| crystal | symmetry | system | observed | method | remark | result |
|---|---|---|---|---|---|---|
| TaNbS5 | Pmm2 | - | - | PBEsol | - | energy of formation -0.66 eV/atom |
| BiSbSeTe$_2$ | - | atomically thin sheet, uniaxial strain ε$_{yy}$ = +1.5%, y in-plane and ⊥ shortest lattice vector | - | r2SCAN | doubtful | hole mass (harmonic mean over directions) 0.481 m_e |
| InB$_2$N$_2$Sb | P3m1, No. 156 | - | - | r²SCAN+D3(BJ) | - | calculated band gap 0.00 eV |
| perovskite potassium tantalate | - | ε$_{biax}$ = -2.4% in the (001) plane | unstrained KTaO3 (perovskite, Pm-3m): electron mass 0.8 m_e (density-of-states, Seebeck coefficient) | PBEsol | - | mean electron mass 0.38 m_e |
| RhCo$_6$Ni$_5$ | P3m1, No. 156 | under uniaxial strain of +0.8% in the [0001] direction | - | PBE | - | density of states within about 0.4 eV of the Fermi level 1.176 states/eV per atom; spin polarisation near the Fermi level -59.34 %; largest spin moment on one atom 1.764 μB; energy relative to the unstrained cell 0.782 meV/atom; uniaxial stress, positive in tension 2.575 GPa |
| RhCo6 | Cmcm | - | - | PBEsol | doubtful | net moment 1.58 μB/atom |
| Ga$_5$AlP$_4$As$_2$ | Cm, No. 8 | ε$_{biax}$ = -3% in the (100) plane | - | PBEsol | - | longest distance from As to its first shell of neighbours 2.415 Å; strain normal to the (100) plane 2.698 % |
| FeIrMn2 | Fm-3m | +1% uniaxial strain along [001], other dimensions held | - | PBEsol | - | density of states within about 0.2 eV of the Fermi level 0.964 states/eV per atom; mean Fermi velocity 2.921 10⁵ m/s; spin polarisation near the Fermi level 80.83 %; largest spin moment on one atom 2.721 μB |
| CrPtS$_4$ | P2/m, No. 10 | ε$_{biax}$ = +1% in the (100) plane | - | vdW-DF-cx | - | net moment 0.41 μB/atom |
| BiTlTe$_2$ | I4/mcm, No. 140 | - | BiTlTe2 (R-3m): density 8.06 g/cm³ | PBEsol | - | density 8.367 g/cm³; mean distance to the nearest neighbour 3.165 Å; lattice constant a 8.319 Å; lattice constant c 7.669 Å; mean distance from the Bi site to its 4 nearest neighbours 3.033 Å |
| alpha-tin | Fd-3m, No. 227 | under uniaxial strain of +1.6% in the [001] direction | Sn (alpha (diamond cubic), Fd-3m): highest zone-centre phonon 196.7 cm⁻¹ (film, 300 K, Raman mapping) | GFN1-xTB (tight binding) | without LO-TO splitting | top optical phonon 216 cm-1 |
| CuAu-I ordered InGaAs2 | P-4m2 | - | - | vdW-DF2 | doubtful | elastic Debye temperature 241.8 K |